Simulation summary

| crystal | space group | case | functional | result | measured |
|---|---|---|---|---|---|
| O1 Ti4 | #221 | - | MACE-MPA-0 (machine-learned potential) | lowest optical phonon at the zone centre (negative if imaginary) 85.42 cm⁻¹ | - |
| YIn2AlN4 | I-4 | - | GGA-PBEsol | elastic constant C33 184.0 GPa; elastic constant C44 68.41 GPa; Poisson's ratio (Hill average) 0.346; longitudinal speed of sound in a polycrystal 6.029 km/s; transverse speed of sound in a polycrystal 2.925 km/s; elastic Debye temperature 400.6 K | - |
| boron nitride | #187 | +0.5% uniaxial strain along [0001] | GFN1-xTB (tight binding) | volume 9 Å³ per atom | unstrained BN (F-43m): volume = 5.91 Å³/atom (diffraction) |
| Nb3 O6 Zr1 | #148 | - | r2SCAN+D3(BJ)-ATM | hole mass (harmonic mean over directions) 2.686 m_e | - |